Ga4P3As (#38), under uniaxial strain of +0.75% in the [100] direction by DFT (PBEsol) (remark: doubtful) → static dielectric constant 13.4
HP3-SiS2, (001) in-plane biaxial strain of -0.8% by DFT (PBE) → static dielectric constant 7.5
8H-ZnS (#186), under uniaxial strain of +3% in the [0001] direction by DFT (PBE) → static dielectric constant 9.6 [expt.: unstrained ZnS (phase not stated): static permittivity 8.32]
K4Ag2AsBi (#38) by DFT (PBEsol) (remark: doubtful) → static dielectric constant 12.8
YLuSi2O7 (#5), 6 GPa by DFT (PBEsol) → static dielectric constant 9.0
Li2HOI (#62) by DFT (PBEsol) → static dielectric constant 4.9
ZrS2 (P-3m1), -1.5% biaxial strain in the (0001) plane by PBE+D3(BJ) → static dielectric constant 38.0 [expt.: unstrained ZrS2 (CdI2 type, P-3m1): static permittivity 34.5 (in the basal plane, 298 K, infrared reflectance)]
matlockite-type SrFCl by DFT (PBEsol) → static dielectric constant 8.6 [expt.: static permittivity 8.2 (in the basal plane)]
wurtzite SiC, sheared by +1.12% between the [0001] and [1-100] axes by DFT (PBEsol) → static dielectric constant 10.6 [expt.: unstrained SiC (4H, P63mc): static permittivity 9.66 (300 K)]
ZrGe4SiN8 (R3m) by DFT (PBEsol) → static dielectric constant 17.7
TiSnO4 (I-4m2) by DFT (PBE) → static dielectric constant 95.9
Ba2YNbO6 (Fm-3m) by DFT (PBE) (remark: doubtful) → static dielectric constant 80.0 [expt.: static permittivity 29 (ceramic, 300 K, at 4.9 GHz)]
AlInN2 (P3m1) by DFT (PBE) (remark: doubtful) → static dielectric constant 11.3
Li2TaSbO6 (#146) by DFT (PBEsol) → static dielectric constant 23.3
2H-WSe2, 2 GPa by r²SCAN+D3(BJ) → static dielectric constant 12.5 [expt.: WSe2 (P63/mmc) at ambient pressure: static permittivity 16 (in the basal plane)]
Zn2HfSnO6 (R3), at 16 GPa by DFT (PBEsol) → static dielectric constant 16.8
rock-salt ZnO (#225), under biaxial strain of +2% in the (111) plane, other dimensions fixed by DFT (PBE) → static dielectric constant 43.9 [expt.: unstrained ZnO (wurtzite, P63mc): static permittivity 8.5 (298 K)]
B1 MgS by DFT (PBE) → static dielectric constant 16.3 [expt.: static permittivity 11 (rock salt)]
Al3PAsSb (#8), under biaxial strain of +4.5% in the (001) plane, other dimensions fixed by DFT (PBEsol) (remark: doubtful) → static dielectric constant 13.3
LiOH (#129) by PBEsol+D3(BJ)-ATM → static dielectric constant 7.9
Al2InN3 (#164) by DFT (PBE) → static dielectric constant 28.6
rock-salt MgSe (Fm-3m) by DFT (PBEsol) → static dielectric constant 17.2
TiPtSi (#216) by DFT (PBE) → static dielectric constant 23.4
MgZn2O3 (#119), (100) in-plane biaxial strain of -0.5% by DFT (PBEsol) → static dielectric constant 8.2
MgCdSe2 (I-42d) by DFT (PBEsol) → static dielectric constant 8.7
cotunnite-type BaCl2, under biaxial strain of +1.5% in the (100) plane, other dimensions fixed by DFT (PBEsol) → static dielectric constant 11.2 [expt.: unstrained BaCl2 (Pnma): static permittivity 9.81 (298 K)]
w-BN (P63mc) by DFT (PBEsol) → static dielectric constant 6.8 [expt.: BN (phase not stated): static permittivity 4.2 (ceramic, 298 K, at 1 MHz)]
PbF2 (#225) by r2SCAN meta-GGA → static dielectric constant 31.0 [expt.: static permittivity 29.3 (cubic, temperature doubtful, printed as about 20 K)]
wurtzite AlN (#186), (10-10) in-plane biaxial strain of +1% by DFT (PBE) → static dielectric constant 8.9 [expt.: unstrained AlN (wurtzite, P63mc): static permittivity 9 (at 1 MHz)]
NaI (Fm-3m), +2.4% biaxial strain in the (001) plane by DFT (PBEsol) → static dielectric constant 8.4 [expt.: unstrained NaI (Fm-3m): static permittivity 7.28 (298 K)]
Mg2Cd2CaZnO6 (#8) by DFT (PBEsol) (remark: doubtful) → static dielectric constant 8.6
GaAl2PAs2 (#156) by DFT (PBEsol) → static dielectric constant 12.3